{"compound": "tetragonal Co2CaSiSb", "space_group": "I4mm, No. 107", "system": "+1.2% biaxial strain in the (001) plane", "method": "MACE-MPA-0 (machine-learned potential)", "atomic volume [A^3/atom]": 17.2}
{"compound": "hexagonal Fe3N", "space_group": "P6322, No. 182", "method": "HSE", "density of states within about 0.2 eV of the Fermi energy [states/eV per atom]": 0.293, "spin polarisation in the vicinity of the Fermi level [%]": -43.01, "largest local magnetic moment (spin contribution) [μ_B]": 3.271, "observed": "ordered moment = 2.2 μB (powder, for Fe, 4.2 K, time-of-flight neutron diffraction)"}
{"compound": "tetragonal Cu2PdY3", "space_group": "P4/mmm, No. 123", "method": "PET-MAD-S 1.6 (machine-learned potential)", "bulk modulus B [GPa]": 75}
{"compound": "monoclinic AlIn2PSb2", "space_group": "Cm, No. 8", "method": "DFT-LDA", "G_Hill [GPa]": 29.16, "isotropic Young's modulus in the Voigt–Reuss–Hill (VRH) scheme [GPa]": 74.73, "polycrystalline Poisson's ratio ν (Hill average)": 0.281, "calculated Vickers hardness (empirical relation) [GPa]": 4.403, "isotropic aggregate VP [km/s]": 4.321}
{"compound": "cubic K2TeI6", "space_group": "Fm-3m, No. 225", "method": "HSE", "calculated minimum vertical band gap [eV]": 2.242, "hole effective mass mh* harmonically averaged over directions [mₑ]": 1.347}
{"compound": "trigonal Al3PtNb2", "space_group": "P3m1, No. 156", "method": "RPA@r²SCAN", "enthalpy of formation [eV atom⁻¹]": -0.26}
{"compound": "hexagonal MgC2", "space_group": "P6/mmm, No. 191", "system": "on the lattice of MgB2", "method": "GGA-PBEsol", "in-plane ρλ product [10⁻¹⁶ Ω m²]": 3.934, "ρ0 × λ (∥ c) [10⁻¹⁶ Ω m²]": 15.68}
{"compound": "LiYSe2", "space_group": "P4/mmm", "method": "HSE", "calculated Eg [eV]": 0.98}
{"compound": "Ir2ZnAl", "space_group": "P4/mmm", "method": "BLYP", "lowest zone-center optical phonon frequency (negative if imaginary) [cm-1]": 86.80}
{"compound": "monoclinic Ga2In3Sc3N8", "space_group": "P2/m, No. 10", "method": "r²SCAN+D3(BJ)+SOC", "remark": "doubtful", "hole effective mass mh* harmonically averaged over directions [mₑ]": 0.492}
{"compound": "hcp Fe", "space_group": "P63/mmc, No. 194", "system": "-1.5% biaxial strain in the (11-20) plane", "method": "GGA-PBEsol", "density of states within about 0.2 eV of the Fermi energy [states/eV per atom]": 1.150, "mean magnitude of the group velocity on the Fermi surface [10⁵ m/s]": 3.855, "E(ε) − E(0) [meV per atom]": 9.860, "mean in-plane stress σ∥ (positive = tensile) [GPa]": -10.77}
{"compound": "rhombohedral Sb2Se2Te", "space_group": "R-3m, No. 166", "system": "at 6 GPa", "method": "r²SCAN+D3(BJ)", "lattice parameter a [angstrom]": 4.001, "unit-cell parameter c [angstrom]": 27.77, "theoretical density [g/cm^3]": 6.846, "average nearest-neighbor distance [angstrom]": 2.821, "minimum first-shell distance around Te [angstrom]": 3.062, "longest Te–neighbour distance in the first coordination sphere [angstrom]": 3.062, "observed": "Sb2Se2Te (hexagonal, R-3m) at ambient pressure: a = 4.12, c = 29.5 Å (single crystal, approximate, end of single-phase solid solution range)"}
{"compound": "trigonal TiW2SiC4", "space_group": "P3m1, No. 156", "method": "PET-MAD-S 1.6 (machine-learned potential)", "G_Hill [GPa]": 71.88, "isotropic Young's modulus in the Voigt–Reuss–Hill (VRH) scheme [GPa]": 193.0, "C11 [GPa]": 281.9, "C12 [GPa]": 120.5, "C13 [GPa]": 177.3, "C33 [GPa]": 375.6}
{"compound": "monoclinic Au3Pt", "space_group": "C2/m, No. 12", "method": "DFT-LDA", "remark": "doubtful: it includes the strain energy of another functional's geometry", "enthalpy of formation [eV atom⁻¹]": 0.05}
{"compound": "orthorhombic CdSr2PSb", "space_group": "Cmc21, No. 36", "system": "on the lattice of Sr2CdAsSb", "method": "HSE", "calculated minimum vertical band gap [eV]": 0.951}
{"compound": "cubic MnZrCa2O6", "space_group": "Fm-3m, No. 225", "method": "HSE", "remark": "not the ground state", "atomic volume [A^3/atom]": 11.8}
{"compound": "monoclinic AlGa3N3As", "space_group": "Pm, No. 6", "system": "+2.4% biaxial strain in the (001) plane, other dimensions held", "method": "SevenNet-0 (machine-learned potential)", "remark": "without LO-TO splitting", "top zone-centre optical mode [cm-1]": 485}
{"compound": "Ca2Sc2O5", "space_group": "P4/mmm", "method": "B3LYP", "atomic volume [A^3/atom]": 13.9}
{"compound": "trigonal HgSnS2", "space_group": "P3m1, No. 156", "method": "GGA-PBEsol", "remark": "doubtful: it relaxed to a cell whose proportions differ from the given one's by over 8%", "enthalpy of formation [eV atom⁻¹]": -0.27}
{"compound": "tetragonal NiCo2Ta", "space_group": "P4/mmm, No. 123", "method": "r²SCAN-L", "enthalpy of formation [eV atom⁻¹]": -0.25}
{"compound": "cubic MgSr3O", "space_group": "Pm-3m, No. 221", "method": "SevenNet-l3i5 (machine-learned potential)", "remark": "without LO-TO splitting", "top zone-centre optical mode [cm-1]": 168}
{"compound": "tetragonal CuNa2PS4", "space_group": "I-4, No. 82", "system": "on the lattice of Ag2CuPS4", "method": "HSE", "calculated Eg [eV]": 3.69}
{"compound": "hexagonal NiZrP", "space_group": "P63/mmc, No. 194", "method": "DFT-LDA", "enthalpy of formation [eV atom⁻¹]": -1.29}
{"compound": "hexagonal AuPt", "space_group": "P63/mmc, No. 194", "method": "GGA-PBEsol", "density of states within about 0.2 eV of the Fermi energy [states/eV per atom]": 0.586, "mean magnitude of the group velocity on the Fermi surface [10⁵ m/s]": 6.292, "directionally averaged bare plasma frequency [eV]": 6.654, "in-plane Drude plasma frequency [eV]": 7.097, "c-axis unscreened plasma energy [eV]": 5.663, "ρ × λ (directional average) [10⁻¹⁶ Ω m²]": 8.484}